Simulation summary

With HSE, we obtain for tetragonal Ti3Mo2Al [No. 123] an average volume per atom of 15.9 Å³ per atom.
With MACE-MPA-0 (machine-learned potential), we obtain for rhombohedral Ga3AlN3P [No. 160] an average volume per atom of 13.5 Å³ per atom.
With PET-OMAD-S (machine-learned potential), we obtain for tetragonal Si5C3Ge2 [No. 119] (-0.8% biaxial strain in the (001) plane) an average volume per atom of 13.8 Å³ per atom.
With r²SCAN, we obtain for CaAgP [P63/mmc] an average volume per atom of 20.9 Å³ per atom. Experiment gives CaAgP (P-62m) a volume of 19.93 Å³/atom (diffraction).
Calculations on tetragonal TiTaCo2Ge2 [No. 99] with LDA yield an average volume per atom of 13.4 Å³ per atom.
With MACE-MPA-0 (machine-learned potential), we obtain for NaH3N3C3O3Cl [R3m] an average volume per atom of 13.5 Å³ per atom.
Calculations on cubic RuNiMgGa [No. 216] with LAK yield an average volume per atom of 13.7 Å³ per atom.
Calculations on stannite Cu2HgSnS4 with B1WC yield an average volume per atom of 20.8 Å³ per atom.
With HSE, we obtain for tetragonal Y4Ti4Sn3Ge [No. 107] (remark: doubtful) an average volume per atom of 23.3 Å³ per atom.
With N12, we obtain for tetragonal Mg2Pd3Zn [No. 123] an average volume per atom of 15.0 Å³ per atom.
With BEEF-vdW, we obtain for monoclinic TiPt2S2Se4 [No. 8] an average volume per atom of 23.3 Å³ per atom.
With GGA-PBEsol, we obtain for tetragonal FeBe3 [No. 123] (+1.6% uniaxial strain along [110]) (remark: not the ground state) an average volume per atom of 8.3 Å³ per atom.
Calculations on monoclinic InGa2P2Sb [No. 8] with GGA-PBEsol yield an average volume per atom of 24.3 Å³ per atom.
With LDA, we obtain for tetragonal Zr4TeSe3 [No. 107] an average volume per atom of 20.6 Å³ per atom.
Calculations on orthorhombic Ca2GaSn [No. 38] with SevenNet-l3i5 (machine-learned potential) yield an average volume per atom of 28.8 Å³ per atom.
With SevenNet-l3i5+D3(BJ) (machine-learned potential), we obtain for C2BrNO [P-1] an average volume per atom of 20.2 Å³ per atom.
With LDA, we obtain for cristobalite-type PNO [No. 24] an average volume per atom of 12.2 Å³ per atom.
Calculations on rhombohedral Mg3Sn2Se5 [No. 166] with SOGGA yield an average volume per atom of 22.7 Å³ per atom.
Calculations on monoclinic HgZn3S4 [No. 8] with PBEsol+D3(BJ) yield an average volume per atom of 20.1 Å³ per atom.
With GGA-PBEsol, we obtain for tetragonal PbHg2Zn2Se5 [No. 119] an average volume per atom of 27.7 Å³ per atom.
Calculations on tetragonal PbGe7 [No. 115] with GGA-PBEsol yield an average volume per atom of 24.9 Å³ per atom.
Calculations on orthorhombic BaGeO3 [No. 19] with MACE-MPA-0 (machine-learned potential) yield an average volume per atom of 17.8 Å³ per atom.
Calculations on rhombohedral RbIBrCl [No. 160] with WC yield an average volume per atom of 34.5 Å³ per atom.
Calculations on tetragonal BaGa2 [No. 141] with GGA-PBEsol yield an average volume per atom of 27.4 Å³ per atom.
Calculations on orthorhombic B2NP [No. 31] with PET-MAD-S 1.6+D3(BJ) (machine-learned potential) yield an average volume per atom of 8.6 Å³ per atom.
Calculations on InGa3AlN5 [R3m] (-1.6% biaxial strain in the (0001) plane) with HSE yield an average volume per atom of 11.7 Å³ per atom.
Calculations on CoSnF6 [R-3] with r²SCAN yield an average volume per atom of 13.3 Å³ per atom. As measured, it has a volume of 13.65 Å³/atom (diffraction).
Calculations on cubic Pt3Al [No. 225] with GGA-PBEsol yield an average volume per atom of 14.9 Å³ per atom.
Calculations on Cd3Al2Te6 [R3] with LDA yield an average volume per atom of 31.8 Å³ per atom.
With PET-OMat-S (machine-learned potential), we obtain for tetragonal Ca3MgCu2 [No. 123] an average volume per atom of 25.3 Å³ per atom.
Calculations on hexagonal SrIn2Ag3 [No. 191] with MACE-MPA-0 (machine-learned potential) yield an average volume per atom of 24.2 Å³ per atom.
With PET-OMAD-S (machine-learned potential), we obtain for cubic CdPtIn [No. 216] an average volume per atom of 21.4 Å³ per atom.